Calculated properties

Ir1 Nb1 Si1 [Imma] by MACE-MPA-0 (machine-learned potential) → formation energy -0.62 eV/atom
3R-NbS2 [R3m] by LDA (remark: doubtful: the average over energy may be far from the value at the Fermi level itself, and can even change the other way) → density of states within about 0.2 eV of the Fermi level 0.885 states/eV per atom
β-cristobalite SiO2 [I-42d] by HSE06 → volume 15.5 Å³/atom; vs expt.: SiO2 (P3221): volume = 12.56 Å³/atom (diffraction)
C4 Mo1 Zr3 [I4/mmm], in the Ti3MoC4 lattice by r²SCAN → mean distance to the nearest neighbour 2.154 Å, mean distance from the Zr site to its 6 nearest neighbours 2.165 Å
Ni3 O4 Sr1 [Cmmm] by r2SCAN-L → density of states within about 0.2 eV of the Fermi level 0.478 states/eV per atom, spin polarisation near the Fermi level -90.73 %, largest spin moment on one atom 1.070 μB
Fe1 Ga2 Hf1 [Cmcm] by r2SCAN+rVV10 → density of states within about 0.2 eV of the Fermi level 0.412 states/eV per atom, spin polarisation near the Fermi level -49.53 %, largest spin moment on one atom 2.107 μB
thortveitite-type Mg2As2O7 [C2/m], [010] axis strained by +2%, remaining dimensions unchanged by PBEsol0 → onset of strong absorption (10 per μm) 7.045 eV, reflectance at 589 nm 6.255 %, refractive index at 589 nm 1.667, extinction coefficient at 589 nm 0.000, refractive index at 193 nm 1.924, extinction coefficient at 193 nm 0.048
Mn1 O8 Sb2 Sn1 [Cmmm] by r2SCAN+rVV10 (remark: not the ground state) → density of states within about 0.4 eV of the Fermi level 0.157 states/eV per atom, spin polarisation near the Fermi level 88.82 %, largest spin moment on one atom 4.239 μB
La1 Li1 Te2 [R-3m] by PBEsol → mean electron effective mass 0.38 m_e
In2AgAu3Sn3 [P3m1] by HSE06 → formation energy -0.16 eV/atom
Cd3 S2 Se1 [C2/c] by PBEsol → density 6.447 g/cm³, mean distance to the nearest neighbour 2.697 Å, lattice constant a 6.725 Å, lattice constant b 11.63 Å, lattice constant c 6.709 Å, β of the conventional cell 109.4 °
In5AsSb4 [R3m], +3% biaxial strain in the (0001) plane by r²SCAN → lattice constant a 4.715 Å, lattice constant c 55.08 Å, density 5.338 g/cm³, mean distance to the nearest neighbour 2.802 Å, shortest distance from Sb to its first shell of neighbours 2.839 Å, longest distance from Sb to its first shell of neighbours 2.870 Å
Li7 Sn1 [P-1], in the Li7Al lattice by HSE06 → density of states within about 0.2 eV of the Fermi level 0.254 states/eV per atom
N1 Sb1 Sr2 Zn1 [P2_1/m] by SevenNet-0 (machine-learned potential) → volume 25.5 Å³/atom
Sc2 Se1 Te2 [R3m], -2.4% equibiaxial strain in (0001) by r2SCAN+rVV10 → volume 27.0 Å³/atom
PdGe [P63/mmc] by r²SCAN → bulk modulus 136 GPa